Simulation summary

PET-OMat-S (machine-learned potential) gives tetragonal W3Si2 (P4/mbm) a G_VRH of 70.75 GPa, a VRH-averaged elastic modulus E of 192.7 GPa, an elastic constant C11 of 294.0 GPa, an elastic constant C12 of 204.8 GPa, an elastic constant C13 of 202.3 GPa and an elastic constant C33 of 288.1 GPa.
PET-OMAD-S (machine-learned potential) predicts that monoclinic Zr2V2Si3 (C2/m) has a K0 of 149 GPa.
PBEsol gives Pt2Ni2GeSi (P4mm) an average volume per atom of 13.0 Å^3/atom.
PET-OMAD-S (machine-learned potential) predicts that N-niobium pentoxide (C2/m) ((100) biaxial strain, ε = +3%) has an average volume per atom of 14.5 Å^3/atom. In the lab, unstrained Nb2O5 (C2/c) shows a volume of 11.91 Å³/atom (diffraction).
r2SCAN predicts that tetragonal Cs2Eu2AsSb (P4mm) has a lowest Γ-point phonon frequency excluding acoustic modes (imaginary reported as negative) of 31.10 cm-1.
HSE06 predicts that rhombohedral NiMoF6 (R-3) (+2.4% [0001] uniaxial strain) has a mean transverse normal strain of -1.202 %.
rev-vdW-DF2 predicts that monoclinic GeS3 (P21/m) (at p = 1.5 GPa) (remark: doubtful: the gap is so narrow that the bands may be crossed or inverted) has a calculated min. direct gap of 0.154 eV.
PBEsol gives cubic Ga4Bi3N (Pm-3m) an average volume per atom of 22.6 Å^3/atom.
PBEsol gives hexagonal beryllium selenide (P63/mmc) a harmonic mean of the directional hole effective masses of 0.382 m₀.
SOGGA11 gives hexagonal LiBa2AgP2 (P-6m2) an enthalpy of formation of -0.97 eV per atom.
vdW-DF-cx predicts that orthorhombic ordered MgS0.25Se0.75 (Amm2) has a calculated min. direct gap of 2.833 eV.
r2SCAN gives trigonal Pt2Ni3Pb4 (P3m1) ((0001) biaxial strain, ε = -2.25%) an average volume per atom of 18.5 Å^3/atom.
PBEsol+D3(BJ) predicts that orthorhombic strontium stannate (Imma) (+1.2% [010] uniaxial strain) (remark: doubtful) has a harmonic mean of the directional hole effective masses of 1.808 m₀.
PET-OMat-S (machine-learned potential) predicts that orthorhombic nickel tantalate (Cmmm) (remark: not the ground state) has a K0 of 183 GPa.
HSE06 predicts that monoclinic Mg2Zn4Se5Te (Cm) ((100) biaxial strain, ε = +1%) has a unit cell dimension a of 21.41 angstrom, a lattice parameter b of 4.186 angstrom, a lattice parameter c of 7.239 angstrom, a crystallographic density Dx of 4.524 g/cc, an average nearest-neighbor distance of 2.515 angstrom and a d_min(Mg–first shell) of 2.553 angstrom.
PBEsol predicts that tetragonal Mn4FePtNi4 (P4mm) ((001) plane strained biaxially by +1.6%, remaining dimensions unchanged) has a calculated Eg of 0.00 eV.
r²SCAN+D4 gives triclinic C14H16Cl2N2O6 (P-1) an average volume per atom of 9.5 Å^3/atom. As measured, C14H16Cl2N2O6 (P-1) has a volume of 9.91 Å³/atom (180 K, diffraction).
LDA gives K2Ga2As3 (P21/c) a harmonic mean of the directional hole effective masses of 0.350 m₀.
HSE06 predicts that rhombohedral CsIn4I5 (R-3m) has an elastic constant C13 of 10.99 GPa, an elastic constant C33 of 16.73 GPa, an elastic constant C44 of 9.53 GPa, a Poisson's ratio from the Hill-averaged bulk and shear moduli of 0.315, a speed of sound (longitudinal, polycrystalline) of 2.135 km/s and an aggregate shear-wave velocity VS of 1.110 km/s.
r²SCAN+D3(BJ) gives monoclinic carbon disulfide (C2/c) a G_VRH of 3.31 GPa and a VRH-averaged elastic modulus E of 8.41 GPa.
r²SCAN+D3(BJ) predicts that SnCl3F3Si (C2/m) has an average of the 3 shortest interatomic distances from the Sn site of 1.969 angstrom.
HSE06 gives Sr2AlNbO6 (Fm-3m) (+1.5% biaxial strain in the (001) plane) a crystallographic density Dx of 5.434 g/cc, an average nearest-neighbor distance of 2.093 angstrom, a d_min(O–first shell) of 1.882 angstrom, a longest O–neighbour distance in the first coordination sphere of 1.989 angstrom and a strain perpendicular to the (001) plane of -1.068 %.
PBEsol predicts that cubic LiPt3 (Pm-3m) has an average volume per atom of 14.0 Å^3/atom.
PBEsol predicts that SrTaNO2 (P4mm) (remark: doubtful) has a static relative permittivity of 50.7. When SrTaNO2 (alloy, I4/mcm) is measured, the static permittivity is 80 (film, capacitance).